{"compound": "AsNS2F6", "space_group": "#12", "method": "r2SCAN+D3(BJ)", "calculated Eg [eV]": 2.68}
{"compound": "Cu2HgGeS2Se2", "space_group": "#42", "method": "r2SCAN", "calculated Eg [eV]": 0.21}
{"compound": "LaSnO2Br", "space_group": "#42", "method": "HSE06", "remark": "doubtful: it includes the strain energy of another functional's geometry", "ΔE relative to the I4mm configuration [meV atom⁻¹]": -1.055}
{"compound": "C2Cl4N3Bi", "space_group": "#63", "method": "LDA", "density of states N(E) averaged over approximately EF ± 0.4 eV [states/eV per atom]": 0.465}
{"compound": "Ti8Cd", "space_group": "I4/mmm", "method": "PBEsol", "heat of formation [eV atom⁻¹]": 0.01}
{"compound": "Bi2GeO5", "space_group": "#36", "system": "-1% (100) biaxial strain", "expt.": "unstrained Bi2GeO5 (Cmc21): volume 14.46 Å³/atom (diffraction)", "method": "r2SCAN", "volume [A^3/atom]": 14.5}
{"compound": "LaAs2O4I", "space_group": "#123", "method": "MACE-MPA-0 (machine-learned potential)", "remark": "without LO-TO splitting", "ω_max(Γ) [cm^-1]": 452}
{"compound": "manganese boride Mn2B", "space_group": "#140", "system": "+3% (001) biaxial strain", "expt.": "unstrained Mn2B (I4/mcm): volume 9.29 Å³/atom (diffraction)", "method": "r2SCAN", "volume [A^3/atom]": 8.9}
{"compound": "Ge3Bi2Se6", "space_group": "#160", "method": "r2SCAN+rVV10", "density of states N(E) averaged over approximately EF ± 0.4 eV [states/eV per atom]": 0.170}
{"compound": "BaZnAlGa2 intermetallic", "space_group": "#44", "method": "HSE12s", "density of states N(E) averaged over approximately EF ± 0.2 eV [states/eV per atom]": 0.295}
{"compound": "GeSn2Zn3O6", "space_group": "#99", "system": "P = 2 GPa", "method": "r2SCAN+rVV10", "remark": "doubtful", "electron band mass [m0]": 0.63}
{"compound": "GaSbO4", "space_group": "#12", "method": "LAK", "calculated lowest direct band-gap energy E_dir [eV]": 2.547}
{"compound": "BaPd2Ga intermetallic", "space_group": "#59", "method": "r2SCAN+SOC", "calculated Eg [eV]": 0.00}
{"compound": "niobium nickel silicide NbNiSi3", "space_group": "#65", "system": "[001] axis strained by +1.6%, remaining dimensions unchanged", "method": "SevenNet-l3i5 (machine-learned potential)", "E(ε) − E(0) [meV atom⁻¹]": 2.231, "uniaxial stress (+ tensile, − compressive) [GPa]": 3.096}
{"compound": "strontium manganese iron oxide Sr3MnFeO7", "space_group": "#65", "method": "r2SCAN", "volume [A^3/atom]": 12.2}
{"compound": "ordered AlTe0.25Se0.5S0.25", "space_group": "#156", "method": "r2SCAN+D3(BJ)", "D_calc [g/cm3]": 3.456, "average nearest-neighbor distance [Å]": 2.465, "unit-cell parameter a [Å]": 3.780, "unit-cell edge length c [Å]": 16.52, "⟨dNN⟩ (Al site, 4-fold coordination) [Å]": 2.493}
{"compound": "ordered In0.625Ga0.375Se0.875S0.125", "space_group": "#156", "system": "+0.8% (0001) biaxial strain", "method": "HSE06+D3", "calculated Eg [eV]": 1.18}
{"compound": "MgPbP2", "space_group": "I-42d", "system": "+1.6% uniaxial strain along [001]", "method": "r2SCANh", "calculated lowest direct band-gap energy E_dir [eV]": 1.204, "median energy of optical transitions [eV]": 3.789}
{"compound": "zinc indium selenide ZnIn2Se4", "space_group": "#111", "method": "r2SCAN", "remark": "without LO-TO splitting", "ω_max(Γ) [cm^-1]": 214}
{"compound": "silver fluoride AgF2", "space_group": "#71", "system": "+3% (010) biaxial strain", "method": "HSE06+D3(BJ)", "remark": "doubtful: the run may have ended in a false, metastable or unconverged electronic or spin state", "density of states N(E) averaged over approximately EF ± 0.2 eV [states/eV per atom]": 0.150}
{"compound": "TiRh2Al5", "space_group": "P2/m", "method": "HSE06", "heat of formation [eV atom⁻¹]": -0.62}
{"compound": "tin selenide SnSe", "space_group": "#139", "method": "r2SCAN", "density of states N(E) averaged over approximately EF ± 0.2 eV [states/eV per atom]": 0.030}
{"compound": "β-HgS", "system": "+0.75% (001) biaxial strain", "expt.": "unstrained HgS (F-43m): volume 25.05 Å³/atom (diffraction)", "method": "Stillinger-Weber (force field)", "volume [A^3/atom]": 25.3}
{"compound": "CBrN", "space_group": "#129", "system": "P = 1 GPa", "expt.": "CBrN (Pmmn) at ambient pressure: highest zone-centre phonon 2190 cm⁻¹ (polycrystal, 78 K, Raman)", "method": "vdW-DF3-opt1", "remark": "without LO-TO splitting", "ω_max(Γ) [cm^-1]": 2206}